Simulation summary

PBEsol gives UCo2Ni2In (space group P-4m2) a density of states within about 0.4 eV of the Fermi level of 1.239 states/eV per atom and an energy relative to the Imm2 order of -3.195 meV/atom.

r2SCAN gives TaVSi (space group P-62m) a formation energy of -0.62 eV/atom.

PBEsol+DMFT gives Na2BiFeO4 (space group P2/m) (on the lattice of Na2TlFeO4) a largest lasting moment of a d shell in the paramagnet of 4.760 μB and a largest instantaneous moment of a d shell of 4.782 μB.

r2SCAN predicts that TaTiNb4Ge4 (space group P4/m) (+0.75% biaxial strain in the (110) plane) has a lattice constant c of 3.591 Å, a density of 8.878 g/cm³, a mean distance to the nearest neighbour of 2.602 Å, a shortest distance from Ti to its first shell of neighbours of 2.613 Å, a longest distance from Ti to its first shell of neighbours of 2.637 Å and a strain normal to the (110) plane of -0.540 %.

PBEsol gives MgLa2PbO6 (space group R-3) a theoretical smallest direct gap of 2.650 eV.

PBEsol+DMFT predicts that Ta4TiCrFe2 (space group P4/mmm) (with the lattice vectors of Ta4TiNbFe2) has a largest lasting moment of a d shell in the paramagnet of 0.459 μB, a largest instantaneous moment of a d shell of 1.819 μB and a mass enhancement of the quasiparticles of 1.458.

LDA gives Co2PtPd (space group P4/mmm) (+1% uniaxial strain along [001], other dimensions held) a net magnetic moment of 1.08 μB/atom.

PBEsol gives RbYbBr3 (space group Pm-3m) a Poisson's ratio (Hill average) of 0.279, a longitudinal speed of sound in a polycrystal of 2.982 km/s, a transverse speed of sound in a polycrystal of 1.650 km/s and an elastic Debye temperature of 168.2 K.

PET-OMat-S (machine-learned potential) gives PbCdSeTe (space group P2/m) a lowest optical phonon at the zone centre (negative if imaginary) of -48.39 cm⁻¹.

PET-OMat-S (machine-learned potential) predicts that CoAgAl (space group P3m1) has an elastic constant C44 of 37.76 GPa, a Poisson's ratio (Hill average) of 0.338, a longitudinal speed of sound in a polycrystal of 4.775 km/s, a transverse speed of sound in a polycrystal of 2.361 km/s and an elastic Debye temperature of 321.3 K.

HSE06 gives L12 TiPd3 (space group Pm-3m) (under uniaxial strain of -2.4% in the [111] direction) a density of states within about 0.2 eV of the Fermi level of 0.251 states/eV per atom, a mean Fermi velocity of 3.959 10⁵ m/s, an energy relative to the unstrained cell of 8.482 meV/atom and a uniaxial stress, positive in tension of -7.421 GPa.

Measurements on NiSi (Pnma) find a volume of 12.15 Å³/atom (diffraction). SevenNet-l3i5 (machine-learned potential) gives NiSi (space group Pmmn) (remark: doubtful: it relaxed to a cell whose proportions differ from the given one's by over 8%) a volume of 11.7 Å³/atom.

rSCAN gives Ba2LaSbO6 (space group R-3) a hole mass (harmonic mean over directions) of 7.383 m_e.

optPBE-vdW gives Mn6Ga2C (space group Fm-3m) a net magnetic moment of 1.31 μB/atom.

RPA@r2SCAN predicts that Co2HfSi2 (space group I4/mmm) has a formation energy of -0.61 eV/atom.

HSE06 predicts that Li2InNiF8 (space group Cmmm) (at a pressure of 6 GPa) has a net magnetic moment of 0.08 μB/atom.